At the PBEsol+D3(BJ) level, cubic PbCsBr3 (space group Pm-3m) shows a calculated band gap Eg of 1.33 eV. According to r2SCAN+rVV10, rhombohedral CuNaBr2 (space group R-3m) has a V/N of 21.9 Å³/atom. According to optB86b-vdW, triclinic GeSiO4 (space group P1) (P1 configuration, 50% heteroatomic pairs) (remark: doubtful: it includes the strain energy of another functional's geometry) has an energy relative to the C2 ordering with 75% unlike pairs of -16.33 meV per atom. At the rigid-ion Morse (force field) level, cubic Ti2CaBaO6 (space group Fm-3m) (ε_biax = +0.75% in the (111) plane) shows a V/N of 12.3 Å³/atom. At the RPBE level, rutile VO2 (space group P42/mnm) shows a heat of formation of -2.17 eV/atom. When it is measured, the formation enthalpy is -713 kJ/mol, or -2.46 eV/atom (tetragonal). At the GFN1-xTB (tight binding) level, monoclinic Mo4SSe7 (space group Pm) (+2% [100] uniaxial strain, lateral dimensions fixed) (remark: doubtful: it relaxed to a cell whose proportions differ from the given one's by over 8%) shows a reciprocal of the direction-averaged inverse hole effective mass of 1.252 m0, an elastic strain energy of 3.067 meV per atom and a uniaxial stress (+ tensile, − compressive) of 2.399 GPa. According to GGA-PBEsol, rhombohedral AlH3 (space group R-3c) (ε_biax = -2.25% in the (10-10) plane) has a cell parameter along the c axis of 11.50 angstrom, a volumetric mass density of 1.625 g/cm^3, an average nearest-neighbor distance of 1.712 angstrom, a smallest first-neighbour distance of aluminum of 1.709 angstrom, a longest Al–neighbour distance in the first coordination sphere of 1.721 angstrom and a (10-10) out-of-plane strain of 0.595 %. In the lab, unstrained AlH3 (R-3c) shows a = 4.449, c = 11.804 Å (powder). In the lab, unstrained AlH3 (α, R-3c) shows a density of 1.477 g/cm³. At the GGA-PBEsol level, BaFCl (space group P4/nmm) (-1.5% biaxial strain in the (100) plane) shows a cell parameter along the c axis of 7.050 angstrom, a volumetric mass density of 4.804 g/cm^3, an average nearest-neighbor distance of 2.767 angstrom, a smallest first-neighbour distance of fluorine of 2.591 angstrom, a longest F–neighbour distance in the first coordination sphere of 2.631 angstrom and a (100) out-of-plane strain of 1.307 %. Experimentally, unstrained BaFCl (tetragonal, P4/nmm) has a density of 4.51 g/cm³ (291 K). Experimentally, unstrained BaFCl (PbFCl type, P4/nmm) has c = 7.226 Å. According to Stillinger-Weber (force field), Zn5Se2Te3 (space group I-4m2) (+1.5% uniaxial strain along [001]) has an elastic strain energy of 1.040 meV per atom and a uniaxial stress (+ tensile, − compressive) of 0.867 GPa. At the PBE0@PBE level, monoclinic AgH4SbO4 (space group P2/m) shows a calculated band gap Eg of 2.61 eV. At the GLLB-SC level, trigonal LiAg2Cl2Br (space group P3m1) (ε_biax = -1.5% in the (0001) plane) (remark: doubtful) shows a reciprocal of the direction-averaged inverse hole effective mass of 0.782 m0. According to DFT-LDA, monoclinic Cd3SnSe2Te2 (space group Pm) (remark: doubtful) has a V/N of 24.8 Å³/atom. At the r²SCAN level, tetragonal Al2AsP (space group P-4m2) shows a calculated lowest direct band-gap energy E_dir of 1.816 eV. At the MACE-MPA-0 (machine-learned potential) level, orthorhombic MoW (space group Cmmm) (ε_biax = -2% in the (001) plane) shows a V/N of 15.5 Å³/atom. According to GGA-PBE, In2NSb (space group P-4m2) has a V/N of 24.8 Å³/atom. According to PET-MAD-S 1.6 (machine-learned potential), orthorhombic HfSi3CGe3 (space group Pmm2) (ε_biax = -3% in the (100) plane) has a V/N of 18.9 Å³/atom. At the r2SCAN+D3(BJ) level, cubic Sb2O3 (ε_biax = +0.5% in the (001) plane) (remark: doubtful) shows a reciprocal of the direction-averaged inverse hole effective mass of 2.078 m0. According to SCAN, tetragonal Bi (space group P4/nmm) (at p = 0.5 GPa) (remark: doubtful) has a calculated band gap Eg of 0.00 eV. In the lab, Bi (phase not stated) shows a band gap of 0.8 eV (monolayer, planar honeycomb bonded to SiC(0001), topologically nontrivial gap). At the Tersoff (force field) level, SiGe (space group Pmma) (-2.4% uniaxial strain along [001]) shows a V/N of 21.1 Å³/atom. According to DFT-LDA, tetragonal SnPbSeTe (space group P4/mmm) (ε_biax = +1.2% in the (001) plane) has a calculated band gap Eg of 0.00 eV. According to GGA-PBEsol, tetragonal PaNa3F8 (space group I4/mmm) (+2.4% [001] uniaxial strain) has a calculated band gap Eg of 4.40 eV. According to r²SCAN, Heusler Rh2CuSn (space group Fm-3m) has a V/N of 14.6 Å³/atom. In the lab, it shows a volume of 14.51 Å³/atom (diffraction). At the GGA-PBE level, tetragonal SnHfO4 (space group P-4m2) (remark: doubtful) shows a minimum optical phonon frequency ω_min at the Γ point (imaginary modes negative) of 19.20 cm^-1. According to SCAN, orthorhombic W3Ti2 (space group Fmmm) has a DOS within ~0.2 eV of EF of 1.062 states/eV per atom. At the rev-vdW-DF2 level, a 2D form of WSeTe (+4.8% in-plane biaxial strain) (remark: without LO-TO splitting) shows a highest Γ-point phonon frequency of 258 cm^-1. According to DFT-LDA, tetragonal PbCdS2 (space group P4/mmm) (at p = 6 GPa) has a minimum optical phonon frequency ω_min at the Γ point (imaginary modes negative) of 46.42 cm^-1. At the PW91 level, Bi2FeAlO6 (space group P4/mmm) (remark: doubtful) shows a maximum site-projected spin moment of 2.245 μB. At the GGA-PBEsol level, a sheet of NiO shows a work function Φ of 5.02 eV. At the RPBE level, tetragonal NbFeBa2O6 (space group P4/mmm) (P4/mmm configuration, 33% heteroatomic pairs) (remark: not the ground state) shows a DOS within ~0.4 eV of EF of 0.172 states/eV per atom, a spin polarisation in the vicinity of the Fermi level of -46.16 % and a maximum site-projected spin moment of 3.761 μB. At the GLLB-SC level, ideal β-cristobalite GeO2 (space group Fd-3m) (at p = 1.5 GPa) shows an average electron effective mass of 0.36 m0. At the vdW-DF-cx level, GeSi5N8 (space group Pm) (-3.6% biaxial strain in the (001) plane) shows an average electron effective mass of 0.76 m0. According to DFT-LDA, GaN (ε_biax = +1% in the (0001) plane) has an average electron effective mass of 0.17 m0. Experiment gives unstrained GaN (wurtzite, P63mc) an electron mass of 0.2 m_e (300 K).